DFT results

Task: estimate the rVV10 result for ordered SnS0.5Se1.5 [C2/m] (C2/m site ordering, fraction of unlike pairs = 39%).
Answer: volume 32.1 Å³ per atom

Task: estimate the hybrid DFT (HSE06) result for MgSn [Pm-3m].
Answer: volume 23.9 Å³ per atom

Task: estimate the DFT-PBEsol result for MnO [R-3m] (-2.4% (0001) biaxial strain).
Answer: volume 10.2 Å³ per atom
Experiment gives unstrained MnO (Fm-3m) a volume of 10.99 Å³/atom (diffraction).

Q: What does r2SCAN+D3(BJ) give for C18H8N4O2 [C2/m]?
A: The volume is 9.6 Å³ per atom.
In experiments on C18H8N4O2 (C2/m), the volume is 10.04 Å³/atom (296 K, diffraction).

Q: What does MACE-MPA-0 (machine-learned potential) give for MgCdMn4S2Se4 [P1] (remark: not the ground state)?
A: The volume is 25.8 Å³ per atom.

Task: estimate the PET-OMAD-S (machine-learned potential) result for Al2B2P3N [P3m1].
Answer: volume 13.1 Å³ per atom

Task: estimate the r2SCAN+D3(BJ) result for HfSSe [C2/m].
Answer: volume 23.7 Å³ per atom

Task: estimate the DFT (r2SCAN) result for KGaTe2 [Cccm].
Answer: volume 36.4 Å³ per atom